DFT results

Compound & Symmetry & Theory & Volume per atom [Å³/atom] & measured \\
\hline
nitrosyl hexafluorophosphate ((NO)(PF$_6$)) & R3 & optB86b-vdW & 12.0 & - \\
lithium aluminum molybdate (LiAlMo$_2$O$_8$) & P2 & r²SCAN & 10.2 & LiAlMo2O8 (P-1): volume 12.83 Å³/atom (diffraction) \\
Li$_2$ZnSi & P6$_3$/mmc & r²SCAN+rVV10 & 15.5 & Li2ZnSi (P-3m1): volume 16.06 Å³/atom (diffraction) \\
CoNiCuGa3 & P2/m & r²SCAN & 14.2 & - \\